tetragonal Zr-Zn compound ZrZn3 (space group I4/mmm, no. 139) / PET-MAD-S 1.6 (machine-learned potential) / atomic volume: 16.4 Å3/atom
hexagonal Hf3Al3C5 (hafnium aluminum carbide) (space group P63/mmc, no. 194), +2% biaxial strain in the (0001) plane / r²SCAN / computed bandgap: 0.00 eV
trigonal ordered Ga0.5Al0.5N (space group P3m1, no. 156), -2.25% uniaxial strain along [0001], other dimensions held / GGA-PBE (remark: without LO-TO splitting) / maximum zone-center phonon frequency (no LO-TO splitting): 714 cm^-1
cubic Pb2AlTaO6 (lead aluminum tantalum oxide) (space group Fm-3m, no. 225) / r2SCAN+rVV10 / C44: 120.5 GPa / VRH Poisson's ratio: 0.275 / longitudinal wave velocity of the polycrystalline aggregate: 5.805 km s⁻¹ / S-wave velocity of the polycrystalline material: 3.233 km s⁻¹ / elastic Debye temperature θD: 468.6 K
cubic ordered Zr0.75Ti0.25O2 (space group P-43m, no. 215) / r²SCAN / formation energy: -3.68 eV atom⁻¹
rhombohedral ordered Y3Sc0.5In0.5N4 (space group R-3m, no. 166) / GGA-PBEsol / electron effective mass m*: 0.27 mₑ
hexagonal TlGaSeTe (space group P-6m2, no. 187), -2.25% uniaxial strain along [1-100] / PBE+D3(BJ) / cell length a: 4.034 angstrom / c-axis lattice parameter: 16.60 angstrom / D_calc: 6.726 g/cm^3 / mean nearest-neighbor separation: 2.681 angstrom / minimum first-shell distance around Se: 2.548 angstrom / maximum distance from Se to its first-shell neighbors: 2.574 angstrom
MoTiS4 (molybdenum titanium sulfide), free-standing 2D crystal / GGA-PBEsol / mean nearest-neighbor separation: 2.392 angstrom / height difference Δz between the highest and lowest atoms: 3.070 angstrom / cell length a: 3.187 angstrom / cell length b: 5.611 angstrom / Ti-site bond length averaged over the 6 nearest neighbours: 2.412 angstrom
tetragonal HfZr2CN2 (space group I4mm, no. 107), +2.4% biaxial strain in the (001) plane / PW91 / atomic volume: 12.8 Å3/atom
InAu2Sb3 (space group P3m1), at 1.5 GPa / r²SCAN / cell length a: 4.470 angstrom / c-axis lattice parameter: 10.40 angstrom / D_calc: 8.062 g/cm^3 / mean nearest-neighbor separation: 2.670 angstrom / Au-site bond length averaged over the 4 nearest neighbours: 2.654 angstrom
cubic La2MnNiO6 (lanthanum manganese nickel oxide) (space group Fm-3m, no. 225) / GGA-PBEsol / highest spin moment of any atom: 2.882 Bohr magnetons; vs measured: La2MnNiO6 (double perovskite): ordered moment 3 μB (ceramic, for Mn, neutron diffraction)
tetragonal ordered Ca0.5Ba0.5SnO3 (space group P4/mmm, no. 123) / GGA-PBE (remark: without LO-TO splitting) / maximum zone-center phonon frequency (no LO-TO splitting): 758 cm^-1
trigonal Ba-Mg-Bi compound BaMg2Bi2 (space group P-3m1, no. 164), +2.4% uniaxial strain along [0001] / HSE06@PBE / computed bandgap: 1.21 eV
MoReSTe3 (space group P3m1) / rev-vdW-DF2 / atomic volume: 23.3 Å3/atom
rhombohedral HgBiO2 (mercury bismuth oxide) (space group R-3m, no. 166) / PBE+SOC / density of electronic states g(E) within roughly 0.2 eV on either side of the Fermi level: 0.563 states/eV per atom / mean Fermi speed: 3.311 10⁵ m/s
HfVO4 (space group I41md) / r²SCAN / total magnetic moment per atom: 0.17 μ_B/atom
cubic Ti-Li-Al compound TiLi2Al (space group Fm-3m, no. 225) / r²SCAN / atomic volume: 14.7 Å3/atom
Li2TaNbO6 (space group R3), +1.2% shear strain between [0001] and [1-100] / GGA-PBE / energy difference ΔE with respect to the unstrained lattice: 0.082 meV atom⁻¹ / shearing stress (τ): 0.174 GPa
trigonal Na3Cl2I (space group P-3m1, no. 164), +0.8% biaxial strain in the (0001) plane / PET-MAD-S 1.6 (machine-learned potential) / energy difference ΔE with respect to the unstrained lattice: 0.401 meV atom⁻¹ / average in-plane stress (tensile positive): 0.314 GPa
rhombohedral Zn7S4Se3 (space group R3m, no. 160), +1.2% biaxial strain in the (0001) plane / Stillinger-Weber (force field) / atomic volume: 21.4 Å3/atom
monoclinic ordered Mg0.25Zn0.75O (space group Cm, no. 8), +3% biaxial strain in the (001) plane / CHGNet 0.3.0+D3(BJ) (machine-learned potential) / energy difference ΔE with respect to the unstrained lattice: 8.917 meV atom⁻¹ / average in-plane stress (tensile positive): 3.992 GPa
trigonal Cd5MgS5Se (space group P3m1, no. 156), at 0.5 GPa / mBJ / computed min. direct gap: 2.255 eV
monoclinic CoAgAs4 (cobalt silver arsenide) (space group P21/c, no. 14) / GGA-PBE / density of electronic states g(E) within roughly 0.4 eV on either side of the Fermi level: 0.476 states/eV per atom
trigonal ordered MoS1.5Se0.5 (space group P3m1, no. 156), +1.5% uniaxial strain along [1-100] / HSEsol / computed bandgap: 1.18 eV; vs measured: MoS1.5Se0.5 (alloy, P63/mmc): optical gap 1.79 eV (1 layer, photoluminescence)
monoclinic Ta2NbCN2 (space group Cm, no. 8) / GGA-PBE / density of electronic states g(E) within roughly 0.4 eV on either side of the Fermi level: 0.237 states/eV per atom
rhombohedral ZnBiF6 (zinc bismuth fluoride) (space group R-3, no. 148), +2.4% uniaxial strain along [0001] / GGA-PBEsol / cell length a: 5.504 angstrom / c-axis lattice parameter: 14.69 angstrom / D_calc: 5.019 g/cm^3 / mean nearest-neighbor separation: 2.016 angstrom / minimum first-shell distance around F: 1.996 angstrom / maximum distance from F to its first-shell neighbors: 2.153 angstrom
AgBS2 (space group R3m) / HSE06@PBE / computed min. direct gap: 1.486 eV
Nb3VC2N2 (space group Cm) / PET-OMat-S (machine-learned potential) / Hill shear modulus: 165.9 GPa / Young's modulus E in the Hill approximation: 419.2 GPa / VRH Poisson's ratio: 0.263 / longitudinal wave velocity of the polycrystalline aggregate: 8.413 km s⁻¹ / S-wave velocity of the polycrystalline material: 4.770 km s⁻¹ / elastic Debye temperature θD: 712.9 K
beta-trisilicon tetranitride, started as P63/m / vdW-DF-cx / formation energy: -1.33 eV atom⁻¹; vs measured: formation enthalpy -1.226 eV/atom (powder, 298.15 K, fluorine combustion calorimetry)
rhombohedral Co-Fe compound CoFe (space group R-3m, no. 166) / WC / density of electronic states g(E) within roughly 0.2 eV on either side of the Fermi level: 1.371 states/eV per atom / mean Fermi speed: 2.699 10⁵ m/s / spin polarization near the Fermi level: -17.78 % / highest spin moment of any atom: 2.309 Bohr magnetons; vs measured: CoFe (Pm-3m): ordered moment 2.9 μB (for Fe, ordered alloy, neutron diffraction and magnetometer)
trigonal In2GaAs3 (indium gallium arsenide) (space group P3m1, no. 156), +4.5% biaxial strain in the (0001) plane / GGA-PBEsol (remark: without LO-TO splitting) / maximum zone-center phonon frequency (no LO-TO splitting): 239 cm^-1
rhombohedral CaAl2HfO6 (calcium aluminum hafnium oxide) (space group R32, no. 155) / vdW-DF-C09 / computed min. direct gap: 3.953 eV